3R-Nb2CS2
functional: r2SCAN+rVV10
average volume per atom: 16.0 Å3/atom
lab value: volume 15.76 Å³/atom (diffraction)

ordered Na0.5Li0.5SbTe2 (R-3m)
functional: r²SCAN
low-frequency dielectric constant: 167.2

HgNbVO6 (C2/m)
functional: r2SCAN+D4
density: 5.98 g cm⁻³
decomposition energy (negative if stable): 23 meV atom⁻¹

ReO3-type uranium trioxide
functional: r²SCAN
calculated E_gap: 1.84 eV
lab value: band gap 2.17 eV (experimental value quoted from Idriss)